Formula & Space group & System & Theory & Remark & Result & experiment \\
\hline
monoclinic Cr1 Rh1 V4 & P2/m & - & r2SCAN & - & atomic volume 12.9 Å3/atom & - \\
cubic C1 Sc3 Si1 & Pm$\bar{3}$m & Sn-for-Si substitution, site fraction 1/8 & r2SCAN & - & average DOS within approximately ±0.4 eV of the Fermi level 0.420 states/eV per atom & - \\
orthorhombic Al3 As1 Ga2 P4 & Imm2 & - & PBEsol & - & isotropic aggregate V$_P$ 6.589 km/s; aggregate shear-wave velocity V$_S$ 3.741 km/s; Θ$_D$ (elastic) 450.4 K & - \\
triclinic Cu3 Na3 P2 S1 Se7 & P1 & - & PBEsol & - & atomic volume 22.7 Å3/atom & - \\
orthorhombic Al2 Co6 Fe3 In1 & Immm & - & HSE06 & - & calculated band gap 0.00 eV & - \\
rhombohedral ordered CdSe$_{0.125}$Te$_{0.875}$ & R3m & Cl-for-Te substitution (site 5 of 7), with 14.3% chlorine & TASK & - & calculated width of the largest electronic gap close to E$_F$ 0.739 eV; calculated energy separation between the highest filled and lowest empty states 0.000 eV & - \\
monoclinic Cu1 F6 Ni1 Sr1 & C2 & neutral native Cu interstitial, supercell size: 27 atoms, reference: pure elements & HSE06 & doubtful: it includes the strain energy of another functional's geometry & energy of formation 2.46 eV & - \\
SrRhAl4Si2 & P4/mmm & - & HSE06 & - & average DOS within approximately ±0.4 eV of the Fermi level 0.181 states/eV per atom & - \\
LaCrP2O8 & P-3 & neutral Cr-on-P antisite, 36-atom cell & DSH & - & calculated energy separation between the highest filled and lowest empty states 5.144 eV; net spin magnetisation per cell 10 μ_B; largest single-site spin moment (m$_{max}$) 2.918 μ_B & - \\
(10$\bar{1}$1) ilmenite-type calcium tin oxide surface & - & 13.6 Å thick film & HISS+SOC & - & IP 6.69 eV & CaSnO3 (Pnma): ionisation energy = 8.207 eV (film, 17 nm, in situ UPS) \\
Y2IrSi2 & C2/m & Ge substituting for Si (next to 1 Ir, 1 Si and 7 Y), 1 in 12 & r2SCAN & doubtful: the average over energy may be far from the value at the Fermi level itself, and can even change the other way & average DOS within approximately ±0.4 eV of the Fermi level 0.548 states/eV per atom & - \\
orthorhombic Cd1 Pb5 S3 Se3 & Pmm2 & neutral Li in an interstitial position, 24-atom supercell & HSE06 & - & calculated width of the largest electronic gap close to E$_F$ 0.693 eV; calculated energy separation between the highest filled and lowest empty states 0.000 eV & - \\
tetragonal Ge1 S4 Sc5 & I4/m & - & LDA & - & average DOS within approximately ±0.2 eV of the Fermi level 0.452 states/eV per atom & - \\
monoclinic Ba2 Cu2 S1 Se2 & C2/m & neutral S on the Se site, 28-atom supercell & PBEsol & - & calculated width of the largest electronic gap close to E$_F$ 0.922 eV; calculated energy separation between the highest filled and lowest empty states 0.922 eV & - \\
(110) orthorhombic Au6 Mg1 Pd1 surface & Fmmm & 4.7 Å thick film & r2SCAN & - & WF 5.12 eV & - \\
Mg5STe4 & I-4m2 & (100) surface, 9.0 Å film & HSEsol & doubtful: the cells may differ in a second way, such as a distortion that only some of them made, so their differences needn't come from the stated change & calculated E$_g$^dir 3.150 eV & - \\
tetragonal Nb4 O5 & P4$_2$/nmc & La-for-Nb substitution, site fraction 1/16 & r2SCAN+SOC & doubtful: it includes the strain energy of another functional's geometry & substitution energy 0.31 eV & - \\
CrCo2 & Cmcm & - & r2SCAN & - & atomic volume 10.3 Å3/atom & - \\
tetragonal Nb1 Sc2 Si2 & P4/mbm & Zr-for-Nb substitution, site fraction 1/6 & PET-OMat-S (machine-learned potential) & - & substitution energy -0.12 eV & - \\
Be12Pd & I4/mmm & Ni substituting for Pd, 1 in 4 & r2SCAN & - & substitution energy 0.85 eV & - \\
Pb6SnS7 & Immm & neutral Cu interstitial, 28-atom cell, from the pure elements & AM05 & doubtful & energy of formation 1.14 eV & - \\
monoclinic Al1 Co1 Cu4 Pt1 & Pm & - & MACE-MPA-0 (machine-learned potential) & - & G$_{Hill}$ 58.73 GPa; Young's modulus (Voigt–Reuss–Hill average) 155.3 GPa; highest phonon frequency at q = 0 for the cell used in the calculation 401.8 cm-1; mixing energy relative to Pt$_2$Cu$_4$Al and Co$_2$Cu$_4$Al in the R3m structure -2.373 meV atom⁻¹; Poisson's ratio from the Hill-averaged bulk and shear moduli 0.322; isotropic aggregate V$_P$ 4.765 km/s & - \\
monoclinic Hf1 Sc1 Te4 & P2/m & - & rVV10 & - & formation energy per atom -0.85 eV atom⁻¹ & - \\
monoclinic At2 Br1 & C2 & ultrathin sheet, 3-layer & LDA & - & cleavage energy E$_{cl}$ 0.16 J/m² & - \\